LDA+SOC run on HfMoSi2C4 (space group P3m1) finished: computed bandgap = 0.0 eV
GW (G0W0@PBEsol) run on B2 MnRh finished: computed bandgap = 0.0 eV
LDA run on CdO (space group P3m1) finished: computed bandgap = 0.0 eV; vs lab value: CdO (Fm-3m): optical gap 2.3 eV (undoped)
HSE06 run on AlGeO3 (space group P-31m) finished: computed bandgap = 5.0 eV
HSE06 run on WMoIrAl (space group Pmmm) finished: computed bandgap = 0.0 eV
HSE06 run on CsNO2 (space group Imm2) finished: computed bandgap = 4.5 eV
PBEsol run on BaSrZnAs2 (space group Cmc21), with the lattice vectors of BaSrZnP2 finished: computed bandgap = 0.4 eV
HSE06 run on Mg2CdZnTe4 (space group P-4m2) finished: computed bandgap = 2.4 eV
vdW-DF3-opt2 run on TaHfMoRh (space group P4mm) finished: computed bandgap = 0.0 eV
LDA (VWN) run on Sn2PtS6 (space group C2/m) finished: computed bandgap = 0.8 eV
LDA (VWN) run on Ge3S4Te2 (space group P-3m1), with the lattice vectors of Hf3S4Te2 finished: computed bandgap = 0.0 eV
optB88-vdW run on MgZn4Te5 (space group I-4) finished: computed bandgap = 1.4 eV
HSE06+D3(BJ) run on Sb4Se3 (space group Pnma), 1 GPa finished: computed bandgap = 1.5 eV
HSE06 run on K2HgSnSe4 (space group I-42m) finished: computed bandgap = 2.4 eV; vs lab value: K2HgSnSe4 (tetragonal): band gap 2.01 eV
r2SCAN run on K2ScTlI6 (space group R3) finished: computed bandgap = 2.5 eV
LDA run on Cu2Sb (space group P63/mmc) finished: computed bandgap = 0.0 eV; vs lab value: Cu2Sb (P4/nmm): band gap 0 eV (a metal, no gap)
PBEsol+U run on TiNH (space group F-43m), with the lattice vectors of ZrNH finished: computed bandgap = 0.8 eV
r2SCAN+rVV10 run on W3MoS3Se5 (space group P3m1), 4.5 GPa finished: computed bandgap = 0.5 eV
HSEsol run on Na2PtI6 (space group R-3), under uniaxial strain of -3% in the [11-20] direction finished: computed bandgap = 1.7 eV
r2SCAN run on LaAlTa2O8 (space group Imm2) finished: computed bandgap = 3.5 eV
r2SCAN run on Zn2Ga3ScO8 (space group R-3m) finished: computed bandgap = 3.3 eV
HSE06 run on Ba2CoAgC (space group P4/mmm), 1.5 GPa finished: computed bandgap = 0.0 eV
LC-ωPBE run on BaTiO3 (space group P21/m) finished: computed bandgap = 11.2 eV; vs lab value: BaTiO3 (P4mm): band gap 3.3 eV (n-type)
HSE06 run on Co2Pd3Pt3 (space group Fmmm) finished: computed bandgap = 0.0 eV